Calculated properties

When Pb$_5$Ge$_4$Si$_7$ (#6) is calculated with HSE06, the calculated band gap E$_g$ is 0.00 eV. When LiCdAlTe3 (Cm) is calculated with LDA (remark: doubtful: it includes the strain energy of another functional's geometry), the heat of formation is -0.55 eV/atom. When body-centered cubic Ni is calculated with SevenNet-l3i5 (machine-learned potential), the mean atomic volume is 10.9 A^3/atom. Measurements on Ni (Fm-3m) find a volume of 10.94 Å³/atom (293 K, diffraction). When Sr$_2$Li$_2$TiSe$_5$ (strontium lithium titanium selenide) (#12) is calculated with GGA-PBEsol, the calculated band gap E$_g$ is 0.00 eV. We ran MACE-MPA-0 (machine-learned potential) on YLuIn2Al4 (P4/mmm) (remark: without LO-TO splitting) and found that its ω$_{max}$(Γ) is 236 cm^-1. We ran GGA-PBEsol on BaCdPt (P4/nmm) (-1.2% biaxial strain in the (001) plane) and found that its electronic density of states near the Fermi level (within about 0.2 eV) is 0.351 states/eV per atom, its E$_{strain}$ is 1.403 meV/atom and its ⟨σ$_∥$⟩ (tension positive) is -0.667 GPa. We ran PET-MAD-S 1.6 (machine-learned potential) on intermetallic Hf$_2$Ti$_2$MoIr$_3$ (#119) (-0.5% biaxial strain in the (001) plane) and found that its mean atomic volume is 16.2 A^3/atom. When Ti3Ru2Pt (P4/mmm) is calculated with MACE-MPA-0 (machine-learned potential), the G$_{Hill}$ is 43.89 GPa, the polycrystalline Young's modulus (Hill) is 122.2 GPa, the elastic modulus C$_{11}$ is 239.9 GPa, the elastic modulus C$_{12}$ is 158.3 GPa, the elastic modulus C$_{13}$ is 177.7 GPa and the elastic modulus C$_{33}$ is 205.0 GPa. We ran TPSS on IrTeBr (#12) and found that its m$_e$* is 0.43 m₀. When C$_{18}$H$_{24}$N$_2$O$_4$ (#2) (at 2 GPa) is calculated with HSE06+D3, the mean atomic volume is 7.7 A^3/atom. Measurements on C18H24N2O4 (P-1) at ambient pressure find a volume of 9.02 Å³/atom (93 K, diffraction). When Cu$_2$ZnZrSe$_4$ (copper zinc zirconium selenide) (#121) is calculated with r²SCAN (remark: doubtful), the directional harmonic mean hole mass ⟨1/m$_h$*⟩⁻¹ is 1.896 m₀. We ran r2SCAN+D3(BJ) on NbW$_3$S$_3$Se$_5$ (#156) (+2% biaxial strain in the (0001) plane) and found that its a is 3.357 Å, its cell length c is 25.19 Å, its theoretical density is 7.669 g/cm³, its mean NN distance is 2.509 Å, its smallest first-neighbour distance of selenium is 2.540 Å and its maximum first-shell bond length around selenium is 2.552 Å.